Relaxed structures from a DFT study of K on Ba's site in BaTiO3 (P4mm)

They can include metastable forms and reference structures, such as a clean host or a free molecule. Learned potentials proposed many of the starting structures, and made any amorphous part.

A periodic cell (Ba11KO36Ti12, charge +1), relaxed in r2SCAN with forces of up to 0.27 eV/Å left:
60
Lattice="-3.972 -7.944 -4.1134 3.972 -7.944 4.1134 -7.944 3.972 4.1134" pbc="T T T"
Ti -6.125 -5.948 -2.175
O -1.996 -11.918 -2.039
O -3.957 -9.964 -2.022
O -2.012 -7.997 -2.014
O -5.845 -7.882 -2.005
O -7.929 -5.976 -2.03
O -3.543 -5.408 -1.988
O -2.44 -4.35 -1.986
Ba -7.903 -4.019 -0.087
Ba -3.958 -7.958 -0.007
Ba -0.051 -4.008 -0.014
O -1.951 -13.872 0.121
O -5.946 -9.927 0.109
O -1.967 -9.944 0.116
O -9.936 -5.988 0.073
O -5.909 -5.958 0.067
Ba -4.002 -3.921 0.113
O -5.954 -1.983 0.137
O -1.983 -2.001 0.068
O -1.943 -6.021 0.166
Ti -9.729 -2.226 1.819
Ti -9.962 -5.993 1.893
Ti -5.967 -5.973 1.935
Ti -1.928 -1.958 1.923
Ti -5.987 -9.969 1.963
Ti -2.004 -9.955 1.952
Ti 1.921 -9.733 2.015
Ti -1.984 -5.984 1.967
Ti -5.902 -1.954 1.967
O -1.979 -11.931 2.124
O -7.944 -9.922 2.08
O -3.958 -9.948 2.076
O 0.009 -9.913 2.135
O -1.984 -7.958 2.136
O -5.954 -7.942 2.103
O 1.99 -7.937 2.088
O -7.944 -5.953 2.051
O -3.981 -5.956 2.109
O 0.023 -5.962 2.139
O -5.959 -3.972 2.126
O -1.975 -3.944 2.099
O -7.922 -1.961 2.097
O -3.945 -1.943 2.107
O -5.953 -0.01 2.132
Ba -7.961 -7.931 4.026
Ba -3.966 -7.945 4.034
O -5.868 -10.018 4.13
Ba -0.018 -7.919 4.102
Ba -7.938 -3.992 4.091
Ba -3.967 -3.959 4.065
Ba -0.042 -3.965 4.081
Ba -3.938 -0.021 4.081
O -5.963 -1.979 4.236
O -5.973 -5.997 4.286
O -2.024 -5.975 4.253
Ti -2.137 -5.955 6.093
Ti -5.946 -1.933 6.08
O -4.044 -6.093 6.22
O -2.02 -4.018 6.194
K -3.995 -3.966 8.173

A periodic cell (Ba11KO36Ti12, charge +1), relaxed in r2SCAN with forces of up to 0.23 eV/Å left:
60
Lattice="-3.972 -7.944 -4.1134 3.972 -7.944 4.1134 -7.944 3.972 4.1134" pbc="T T T"
Ti -5.948 -6.002 -2.207
O -3.921 -9.917 -2.034
O -5.921 -7.913 -2.034
O -7.915 -5.941 -2.049
O -3.987 -5.842 -1.891
Ti -2.082 -5.767 -1.784
Ba -7.846 -4.014 -0.084
O -5.936 -9.899 0.021
Ba -3.991 -7.922 -0.008
O -9.907 -5.955 0.044
O -1.954 -13.873 0.081
O -1.991 -9.856 0.063
O -1.985 -5.937 0.077
Ba -4.045 -3.904 0.053
O -5.973 -1.953 0.114
O -1.993 -2.011 0.055
O -5.959 -5.991 0.164
O -10.018 -2.903 0.741
Ti -5.965 -9.939 1.804
Ti -1.978 -9.925 1.933
Ti -9.967 -6.05 1.891
O -9.908 -3.821 1.92
Ti -2.002 -1.971 1.893
Ti -5.994 -5.942 1.996
Ti -6.03 -1.926 1.968
O -1.979 -11.85 2.061
O -7.914 -9.932 2.107
O -4.025 -9.92 2.126
O 0.001 -9.913 2.077
O -9.907 -7.913 2.071
O -1.983 -7.917 2.1
O 1.977 -7.938 2.059
O -3.951 -5.956 2.111
O -7.955 -5.938 2.111
Ti -1.994 -5.948 2.116
O 0.02 -5.944 2.096
O -5.961 -3.971 2.115
O -1.961 -3.962 2.09
O -3.918 -1.96 2.085
O -5.934 0.026 2.095
O -5.969 -8.009 2.188
O -7.908 -1.913 2.151
K 3.849 -8.024 4.018
Ba -3.958 0.012 4.039
Ba -7.961 -7.943 4.085
Ba -3.966 -7.936 4.084
Ba 0.003 -7.931 4.091
O -1.987 -5.955 4.148
Ba 0.016 -3.974 4.081
Ba -7.948 -3.936 4.097
Ba -3.971 -3.947 4.054
Ba -7.933 0.044 4.114
O -5.962 -5.938 4.22
O -5.93 -1.967 4.24
O -5.954 -7.937 6.134
Ti -5.956 -5.877 6.07
Ti -2.012 -5.896 6.111
Ti -5.922 -2.021 6.082
O -3.959 -5.964 6.16
O -1.974 -3.969 6.152
